DFT results

C1 N1 Ta4 in C2/m was studied in HISS, where its calculated energy gap equals 0.00 eV.

Sn2Te3 in P-3m1 was studied in optB88-vdW, where its calculated energy gap equals 0.00 eV.

Ag1 Au1 Se2 in C2/m was studied in HISS (remark: doubtful: it relaxed to a cell whose proportions differ from the given one's by over 8%; without LO-TO splitting), where its highest Γ-point phonon frequency equals 243 cm^-1.

B1 ScN ((110) biaxial strain, ε_∥ = +3%, ε_⊥ = 0) was studied in r2SCAN, where its strain energy E_s equals 32.34 meV atom⁻¹ and its average in-plane stress (tensile positive) equals 14.23 GPa.

Within sX-LDA, Li1 Te2 Y1 in P-3m1 is found to have a calculated lowest direct band-gap energy E_dir of 2.135 eV.

Within r2SCAN, C3 Si1 in P31m is found to have a formation enthalpy of 0.28 eV per atom.

Within r2SCAN, O4 Sb1 Sc1 in Cmmm is found to have a lowest optical phonon frequency at Γ (imaginary shown as negative) of 122.9 cm^-1, a Tr(κ_L)/3 at 300 K of 36.48 W m⁻¹ K⁻¹ and an average lattice thermal conductivity of the isotopically pure crystal at 300 K of 36.69 W m⁻¹ K⁻¹.

Within r2SCAN, chalcopyrite MgSiAs2 (biaxial ε_∥ = +1.6%, (100) plane) is found to have a volume per atom of 23.8 Å³ per atom.

Hf1 S1 Se5 Ti1 Zr1 in Cm was studied in HSE06+D3(BJ) (remark: doubtful: the cell and its end members may not have kept one structure), where its energy of mixing ΔE_mix (reference states: HfZrTiS6 and HfZrTiSe6, both in space group Cm) equals 6.425 meV atom⁻¹.

N1 Ti3 in R-3c was studied in r2SCAN+SOC, where its density of states within about 0.2 eV of the Fermi energy equals 0.723 states/eV per atom.

Within r2SCAN+D3(BJ), ordered ScClI1.5Br0.5 in P1 (remark: doubtful) is found to have an electron effective mass of 1.64 m₀.

SrCu3O4 in Cmmm (-0.5% uniaxial strain along [010]) was studied in HSE06 (remark: doubtful), where its net magnetization equals 0.12 Bohr magnetons per atom.

Within HSE06, Ag3 Pt1 Ta2 in R-3m is found to have a lowest optical phonon frequency at Γ (imaginary shown as negative) of -65.17 cm^-1.

perovskite KZnF3 in Pm-3m (at 20 GPa) was studied in PBEsol, where its volume per atom equals 11.2 Å³ per atom. Experimentally, KZnF3 (Pm-3m) at ambient pressure has a volume of 13.29 Å³/atom (diffraction).

Within PET-OMat-S+D3(BJ) (machine-learned potential), AgCuIn2Te4 in I-4 is found to have a lowest optical phonon frequency at Γ (imaginary shown as negative) of 30.82 cm^-1.

Ga1 O6 Sc3 in P-3m1 (fixed Sc3InO6 cell) was studied in HSE06, where its calculated energy gap equals 3.60 eV.

Cl2 Hg1 Sb2 Se2 in C2/m was studied in PET-OMat-S (machine-learned potential) (remark: doubtful: it relaxed to a cell whose proportions differ from the given one's by over 8%), where its volume per atom equals 32.1 Å³ per atom.

Fe1 Ge3 La1 in I4mm (biaxial ε_∥ = -0.75%, (001) plane) was studied in HSE06 (remark: without LO-TO splitting), where its highest Γ-point phonon frequency equals 316 cm^-1.

ordered Cd0.625Hg0.375S in P3m1 (biaxial ε_∥ = -2%, (0001) plane) was studied in HSE06, where its lowest optical phonon frequency at Γ (imaginary shown as negative) equals 16.76 cm^-1.

Within PBEsol, Ba1 Te3 in P-42_1m (remark: doubtful) is found to have a n_avg (long-wavelength limit, mean over directions) of 4.247.

Within PET-OMAD-S (machine-learned potential), ordered AgGa0.5Al0.5S2 in I-4 (remark: without LO-TO splitting) is found to have a highest Γ-point phonon frequency of 420 cm^-1.

ordered Cd0.25Hg0.25Zn0.5Te0.75Se0.25 in Cm was studied in PBEsol, where its bulk modulus B equals 47 GPa.

Within PBEsol, ordered RbIBr0.5Cl0.5 in Cm ((1,1) superlattice) is found to have a θ_D from the mean sound velocity of 100.6 K.

Within PBEsol, Al1 As7 Au3 In3 in R3m is found to have a calculated density of 6.954 g/cm^3, a mean distance to the closest neighbouring atom of 2.525 angstrom, an a of 4.175 angstrom, a c-axis length of 70.57 angstrom and an average Au-site bond length (4 nearest neighbors) of 2.498 angstrom.

Ag2 Ca1 Cd2 in I4/mmm was studied in HSEsol+SOC, where its calculated energy gap equals 0.00 eV.

WMoN in Imma was studied in PBEsol, where its dimensionless electron–phonon coupling λ_el-ph equals 0.840 and its mean free path l_e of conduction electrons at 300 K equals 2.958 nm.

Li1 N1 Se1 Th1 in R-3m (under +6.75% shear between [11-20] and [1-100]) was studied in r2SCAN, where its lowest optical phonon frequency at Γ (imaginary shown as negative) equals 82.49 cm^-1.

Within PET-OMAD-S (machine-learned potential), MgPb3Sn2Se6 in P3m1 is found to have a lowest optical phonon frequency at Γ (imaginary shown as negative) of 28.80 cm^-1.

Within HSE06, Cd2 In1 O8 Sc3 in R-3m is found to have a calculated energy gap of 4.01 eV.

Cu1 Ge1 S4 Tl1 in I-4 was studied in r2SCAN (remark: without LO-TO splitting), where its highest Γ-point phonon frequency equals 380 cm^-1.

Within PBEsol, Ag6 Al1 Mg1 in P-6m2 (remark: without LO-TO splitting) is found to have a highest Γ-point phonon frequency of 239 cm^-1.

Fe1 Mg1 O4 in Pnc2 (fixed MgRuO4 cell) was studied in optB88-vdW+U, where its density of states within about 0.4 eV of the Fermi energy equals 0.328 states/eV per atom, its DOS spin polarization near E_F equals 64.60 % and its max. atomic spin moment m_s equals 2.696 μB.